First-principles data

With r2SCAN + spin-orbit coupling, we obtain for Zr2CoAl3 (space group P63/mmc) a magnetocrystalline anisotropy constant of 0.067 MJ/m³, a MCA energy of 0.042 meV per magnetic atom and a magnetocrystalline anisotropy field μ₀H_A of 0.56 T.
With DFT-r2SCAN, we obtain for Ba8AuIn2 (space group C2/m) a ρλ figure of merit along the worst transport axis of 121 ×10⁻¹⁶ Ω m².
Calculations on I41md TaAs(001) on P4/nmm TmOI(001) with r2SCAN+rVV10 with HSE06 band edges (remark: this method failed a lab check: a barrier's change between two metals on one substrate; 4f levels left out) yield a Schottky barrier Φn of 1.80 eV and a Schottky barrier Φp of 2.21 eV.
With DFT-r2SCAN, we obtain for 197Au Mössbauer spectroscopy of tetragonal MgPt2Au (space group P4/mmm, No. 123) an electric quadrupole splitting at the gold nucleus of -1.32 mm/s, a main component Vzz of the EFG tensor at Au of -12.5 ×10²¹ V/m² and an Au quadrupolar asymmetry parameter ηQ of 0.00.
Calculations on ScIr4Ge2 (space group P42/mnm) with DFT-r2SCAN yield a main component Vzz of the EFG tensor at Ir of -13.7 ×10²¹ V/m² and an Ir quadrupolar asymmetry parameter ηQ of 0.43.
Calculations on Hf on Zr's site in HfZrO4 (space group Cmmm) (in the growth that favours it most) with r2SCAN with HSE06 band edges yield an energy of defect formation with the Fermi level at the gap centre of -0.07 eV.
With DFT-r2SCAN, we obtain for BiTiSbO6 (space group P312) (at 300 K) a κL along a of 1.8 W m⁻¹ K⁻¹, a lattice thermal conductivity κl in the b direction of 1.8 W m⁻¹ K⁻¹ and a c-axis lattice thermal conductivity of 1.8 W m⁻¹ K⁻¹.
With DFT-r2SCAN, we obtain for tetragonal CaY2Ru (space group P4/mmm, No. 123) a ρλ figure of merit along the worst transport axis of 120 ×10⁻¹⁶ Ω m².
With HSE06 + spin-orbit coupling, we obtain for holes in the valence band of monoclinic Zn2Ni3O8 (space group C2/m, No. 12) a Seebeck coefficient α for a doping density of 1e+18/cm³ at 900 K of 840 uV/K, a Seebeck coefficient α for a doping density of 1e+19/cm³ at 900 K of 641 uV/K, a Seebeck coefficient α for a doping density of 1e+20/cm³ at 900 K of 443 uV/K and a Seebeck coefficient α for a doping density of 1e+21/cm³ at 900 K of 245 uV/K.
Calculations on cubic Ba2ZnOsO6 (space group Fm-3m, No. 225) with DFT-r2SCAN yield a spin-wave stiffness coefficient of 199 meV Å² and an exchange stiffness of 1.2 pJ/m.
Calculations on monoclinic SrAu(SeO3)2 (space group C2/c, No. 15) with DFT-r2SCAN yield a main component Vzz of the EFG tensor at Au of 21.9 ×10²¹ V/m² and an Au quadrupolar asymmetry parameter ηQ of 0.39.
Calculations on rhombohedral Y2Ru3Ga (space group R-3m, No. 166) with r2SCAN + spin-orbit coupling yield an orbital magnetic moment of ruthenium with spins along c of 0.050 Bohr magnetons, an orbital magnetic moment of gallium with spins along c of 0.001 Bohr magnetons, a local orbital moment on Y for spin quantisation along the a axis of -0.008 Bohr magnetons, a local orbital moment on Ru for spin quantisation along the a axis of 0.052 Bohr magnetons and a local orbital moment on Ga for spin quantisation along the a axis of -0.004 Bohr magnetons.
Calculations on hcp dysprosium with r2SCANh yield a V/N of 32.6 Å³/atom. Experiment gives it a volume of 31.53 Å³/atom (49 K, diffraction).
With DFT-r2SCAN, we obtain for orthorhombic LaCoSi2 (space group Cmcm, No. 63) (remark: The state that began with all its spins parallel has lost its moments, and lies 2.5 meV per spin above this order in r2SCAN, which is far less than parallel spins do in the model. So its spins don't follow the model, and none of these values can be relied on) a Weiss temperature of -198 K.
With DFT-r2SCAN, we obtain for 197Au Mössbauer spectroscopy of orthorhombic Nb2Au (space group Fmmm, No. 69) an electric quadrupole splitting at the gold nucleus of -2.12 mm/s, a main component Vzz of the EFG tensor at Au of -18.7 ×10²¹ V/m² and an Au quadrupolar asymmetry parameter ηQ of 0.67.
With DFT-HSE06, we obtain for monoclinic K3NaRh2O6 (space group C2/m, No. 12) a calculated electronic band gap of 0.97 eV.
Calculations on holes in the valence band of rhombohedral Ba2RhTeO6 (space group R-3m, No. 166) with HSE06 + spin-orbit coupling yield a (S²σ/τ)_max at T = 300 K of 12 ×10¹⁰ W/(m K² s), a (S²σ/τ)_max at T = 600 K of 22 ×10¹⁰ W/(m K² s) and a (S²σ/τ)_max at T = 900 K of 31 ×10¹⁰ W/(m K² s).
With r2SCAN with HSE06 band edges, we obtain for a substitutional Pb impurity at the Bi site in Aurivillius-phase calcium bismuth tantalate (space group Cmc21, No. 36) (under the most favorable growth conditions for the defect) an energy of defect formation with the Fermi level at the gap centre of 0.12 eV.
With DFT-r2SCAN, we obtain for Y(SeO3)2 (space group P21/c) a root-mean-square displacement of Y along one axis at 298 K of 0.084 Å, a root-mean-square displacement of Se along one axis at 298 K of 0.089 Å and a root-mean-square displacement of O along one axis at 298 K of 0.116 Å.
With r2SCAN+rVV10, we obtain for monoclinic AgAuBr4 (space group C2/c, No. 15) a main component Vzz of the EFG tensor at Au of 1.63 ×10²¹ V/m², an Au quadrupolar asymmetry parameter ηQ of 0.50, a magnitude of the Au quadrupole coupling constant of 21.5 MHz and a highest pure quadrupole resonance frequency of gold of 11.2 MHz.
Calculations on the 193Ir Mössbauer spectrum of SrIr2Zn2 (space group I4/mmm) with DFT-r2SCAN yield an electric quadrupole splitting at the iridium nucleus of 1.59 mm/s, a main component Vzz of the EFG tensor at Ir of 10.3 ×10²¹ V/m² and an Ir quadrupolar asymmetry parameter ηQ of 0.00.
Calculations on orthorhombic Zr6MnFe5 (space group Immm, No. 71) with DFT-r2SCAN yield a Curie temperature of 715 K, a magnetic transition temperature (MFA) of 997 K, a Weiss temperature of 979 K and a magnon bandwidth of 450 meV.
Calculations on orthorhombic VMoIrPt (space group Pmmm, No. 47) with DFT-r2SCAN yield a main component Vzz of the EFG tensor at Mo of 1.14 ×10²¹ V/m².
With r2SCAN + spin-orbit coupling, we obtain for tetragonal Cu2MnAlTe4 (space group I-42m, No. 121) a magnetocrystalline anisotropy constant of 0.050 MJ/m³ and a MCA energy of 0.068 meV per magnetic atom.
Calculations on orthorhombic CuVO4 (space group Imma, No. 74) (evaluated at temperature T = 600 K) with r2SCAN+rVV10 yield a κL along a of 8.2 W m⁻¹ K⁻¹, a lattice thermal conductivity κl in the b direction of 3.6 W m⁻¹ K⁻¹ and a c-axis lattice thermal conductivity of 0.72 W m⁻¹ K⁻¹.
Calculations on tetragonal BaAg6Se4 (space group I4/mmm, No. 139) with GW (G0W0@HSE06) yield a calculated lowest direct bandgap of 0.39 eV.
With HSE06 + spin-orbit coupling, we obtain for electron transport in monoclinic Bi4Te5S (space group Cm, No. 8) a Seebeck coefficient α for a doping density of 1e+18/cm³ at 900 K of -9 uV/K and a Seebeck coefficient α for a doping density of 1e+19/cm³ at 900 K of -29 uV/K.
With DFT-HSE06, we obtain for CoW2Cl10 (space group Cc) a calculated lowest direct bandgap of 0.46 eV.
Calculations on the 193Ir Mössbauer spectrum of HfZrCo2Ir2Zn2 (space group P-4m2) with DFT-r2SCAN yield an electric quadrupole splitting at the iridium nucleus of 0.36 mm/s, a main component Vzz of the EFG tensor at Ir of 2.11 ×10²¹ V/m² and an Ir quadrupolar asymmetry parameter ηQ of 0.78.
With r2SCAN + spin-orbit coupling, we obtain for orthorhombic NiPt3 (space group Pnma, No. 62) an orbital magnetic moment of nickel with spins along c of 0.019 Bohr magnetons and a local orbital moment on Ni for spin quantisation along the a axis of 0.023 Bohr magnetons.
With r2SCAN+rVV10, we obtain for Au(111) on LaB6(111) (calcium hexaboride structure) a Young contact angle θY of 66 deg.
Calculations on rhombohedral YAg3Te3 (space group R-3, No. 148) with r2SCAN + spin-orbit coupling yield a c-axis Seebeck coefficient αc (undoped, T = 600 K) of -166 uV/K.